formula & space group & case & theory & remark & result & measured \\
\hline
InSbS$_{3}$ & C2/m & atomically thin sheet, 1L nanosheet & r2SCAN+D3(BJ) & - & harmonic mean of the directional hole effective masses 0.810 m₀ & - \\
VNb$_{2}$S$_{6}$ & Cm & - & rVV10 & - & ΔH$_{mix}$ relative to NbS$_{2}$ (R3m) and VS$_{2}$ (R3m) 6.858 meV per atom; Poisson's ratio (Hill) 0.282 & - \\
BiY$_{6}$Mg$_{5}$ & Immm & - & HSE & - & electronic density of states near the Fermi level (within about 0.4 eV) 0.607 states/eV per atom & - \\
Ga$_{2}$In$_{5}$P$_{3}$As$_{4}$ & Cm & neutral missing As atom (v$_{As}$) (site 2 of 4), calculated in a cell of 42 atoms & GGA-PBEsol & doubtful: the moment doesn't fit the electron count, so bands are partly filled on this k-mesh & cell spin magnetic moment 0.555 μB; maximum spin magnetic moment on a single atom 0.050 μB & - \\
Al$_{3}$Ru$_{6}$NbTi$_{2}$ & C2/m & neutral missing Ru atom (v$_{Ru}$) (next to 4 Al, 2 Nb and 2 Ti), calculated in a cell of 24 atoms & r2SCAN+rVV10 & - & electronic density of states near the Fermi level (within about 0.4 eV) 0.616 states/eV per atom & - \\
InTa$_{3}$ & - & (110)-oriented film, about 7 Å thick, with cadmium in place of the outermost indium & GGA-PBEsol & - & electronic density of states near the Fermi level (within about 0.2 eV) 1.028 states/eV per atom & - \\
Cu$_{5}$Sc$_{6}$Mg & Cmmm & - & r²SCAN & - & electronic density of states near the Fermi level (within about 0.4 eV) 0.752 states/eV per atom & - \\
LiNbO3-type TiZnO$_{3}$ & R3c & Ir replacing Zn (Ir$_{Zn}$), substitution level 1/8 & r²SCAN & - & calculated largest gap near E$_{F}$ 1.854 eV; calculated E$_{LUMO}$ − E$_{HOMO}$ 0.000 eV & undoped TiZnO3 (R-3): band gap = 3.1 eV \\
MnTiO$_{4}$ & I$\bar{4}$m2 & - & r²SCAN & - & V/N 10.9 Å3/atom & - \\
HfNb2Se6 & - & Sb substituting for Nb in a sheet, 1 in 6 & HISS & - & E$_{vac}$ − E$_{F}$ 5.53 eV & - \\
A15 Cr3Pt & Pm-3n & - & SevenNet-0 (machine-learned potential) & - & V/N 12.8 Å3/atom & volume = 13.03 Å³/atom (diffraction) \\
YBaNO & Pca2$_{1}$ & - & mBEEF & doubtful: it includes the strain energy of another functional's geometry & formation energy per atom -2.30 eV per atom & - \\
Fe3C-type Pt$_{3}$Si & - & Co replacing Pt (Co$_{Pt}$) (site 2 of 2), substitution level 1/24 & GGA-PBEsol & - & substitution energy E$_{sub}$ 0.56 eV & - \\
Ir$_{3}$Si & - & (101)-oriented film, about 11 Å thick, with ruthenium in place of the outermost iridium & GGA-PBEsol & - & ⟨d$_{NN}$⟩ 2.438 Å; vertical height h between the lowest and highest atoms 9.011 Å; nearest-neighbour separation between a substitutional atom and the host film 2.409 Å & - \\
AlZnNi$_{4}$Zr$_{2}$ (10$\bar{1}$0) & P$\bar{3}$m1 & 10.5 Å thick layer & r²SCAN & - & surface energy per unit area 2.45 J/m^2 & - \\
HfSrSb$_{2}$ (11$\bar{2}$0) & R$\bar{3}$m & 8.4 Å thick layer & DFT-LDA & - & ionization potential 3.95 eV & - \\
Ti6CN2 & P42/mnm & (001) surface, 9.1 Å film & PET-MAD-S 1.6 (machine-learned potential) & - & surface energy per unit area 2.86 J/m^2 & - \\
Ga$_{3}$As$_{2}$Sb (10$\bar{1}$0) & P31m & 12.3 Å thick layer & GGA-PBEsol & - & surface energy per unit area 0.51 J/m^2 & - \\
UPdSn & P63/mmc & (10-10) surface, 8.5 Å film & PBEsol+SOC & doubtful: the cells may be in different spin or electronic states, so their differences needn't come from the stated change & surface energy per unit area 1.35 J/m^2 & - \\
Al$_{4}$NiCoRu$_{2}$ & Cmmm & - & r²SCAN & - & volumetric mass density 7.146 g/cm^3; ⟨d$_{NN}$⟩ 2.517 Å; mean interatomic distance between cobalt and its 8 nearest neighbouring atoms 2.515 Å; mean interatomic distance between nickel and its 8 nearest neighbouring atoms 2.541 Å & - \\
Al$_{5}$PdZr & P4/mmm & Pt replacing Pd (Pt$_{Pd}$), substitution level 1/4 & PET-OMat-S (machine-learned potential) & - & substitution energy E$_{sub}$ -0.65 eV & - \\
Zr3InN & Cmcm & P substituting for N, 1 in 6 & GGA-PBEsol & - & substitution energy E$_{sub}$ 1.58 eV & - \\
SnCrO$_{2}$ & R$\bar{3}$m & neutral missing Cr atom (v$_{Cr}$), calculated in a cell of 28 atoms & optB88-vdW+U & - & electronic density of states near the Fermi level (within about 0.4 eV) 0.279 states/eV per atom; degree of spin polarisation around E$_{F}$ 53.60 %; cell spin magnetic moment 17.11 μB; maximum spin magnetic moment on a single atom 2.939 μB & - \\
InAlPAs & P-4m2 & neutral Al-on-P antisite, 32-atom cell, from the pure elements & HSE & doubtful: it includes the strain energy of another functional's geometry & defect formation enthalpy ΔH$_{f}$ 3.64 eV & - \\
Cu$_{3}$Sr$_{2}$O$_{5}$ & Cmmm & Ag replacing Cu (Ag$_{Cu}$) (site 1 of 2), substitution level 1/12 & HSE & - & substitution energy E$_{sub}$ 0.95 eV & - \\
ThOHCl & R$\bar{3}$m & atomically thin sheet, 1L nanosheet & HISS & - & calculated direct band gap 6.315 eV; harmonic mean of the directional hole effective masses 1.213 m₀ & - \\
ZrHfCN & P3m1 & P replacing C (P$_{C}$) (site 1 of 3), P doping level: 8.33% & GGA-PBEsol & - & electronic density of states near the Fermi level (within about 0.4 eV) 0.258 states/eV per atom & - \\
AsSe$_{2}$ & C2/m & atomically thin sheet, 3 ML & rVV10 & - & electron effective mass 0.26 m₀ & - \\
GaFeCsF$_{6}$ (11$\bar{2}$0) & P312 & 5.4 Å thick layer & HSE & - & electron affinity 1.60 eV & - \\
Mg$_{2}$Si & P$\bar{6}$2m & neutral antisite Mg on the Si sublattice (Mg$_{Si}$) (site 1 of 2), calculated in a cell of 54 atoms & r²SCAN & - & average displacement of first-nearest-neighbor atoms away from the defect site 0.099 Å; displacement d$_{max}$ of the most displaced host atom 0.109 Å & - \\
wurtzite GaAs & P63mc & - & HSE & - & calculated largest gap near E$_{F}$ 1.291 eV; calculated E$_{LUMO}$ − E$_{HOMO}$ 1.291 eV & GaAs (cubic, F-43m): band gap = 1.4 eV (298 K) \\
alpha-iron(II) molybdate & - & Al$_\text{Fe}$ (site 1 of 2), 1 in 4 & r²SCAN & - & electronic density of states near the Fermi level (within about 0.4 eV) 0.243 states/eV per atom; degree of spin polarisation around E$_{F}$ -96.75 %; cell spin magnetic moment 11 μB; maximum spin magnetic moment on a single atom 3.540 μB & - \\